| Formula | Symmetry | System | Method | Calculated smallest direct gap [eV] | measured |
|---|---|---|---|---|---|
| YCl3 | C2/m | sheet, 2 layers | HSE06@PBE | 6.421 | - |
| H$_2$P$_2$ZrO$_6$ | P$\bar{3}$m1, #164 | two-dimensional crystal, 1 layer thick | rVV10 | 4.343 | - |
| 1T-PtS$_2$ | - | two-dimensional crystal, 3-layer | HSE06@PBE | 1.731 | - |
| AlN | P$\bar{6}$m2, #187 | two-dimensional crystal, 4-layer | HSE06@PBE | 4.134 | AlN (F-43m): smallest direct gap 5.93 eV (film, spectroscopic ellipsometry) |
| SiSn | F-43m | - | HSE06@PBE | 1.007 | - |
| CdGeAs$_2$ | - | (110) surface slab, thickness ≈ 8 Å, indices referred to the ordered cell, Bi substituted for the outermost As | HSEsol | 1.177 | - |
| WMoTe4 | Pmmn | sheet, 4 layers | HSE06@PBE | 1.365 | - |
| 2H-MoTe$_2$ | P6$_3$/mmc, #194 | two-dimensional crystal, 2-layer | PBEsol | 1.072 | bulk MoTe2 (P63/mmc): smallest direct gap 1.03 eV (room-temperature photoluminescence) |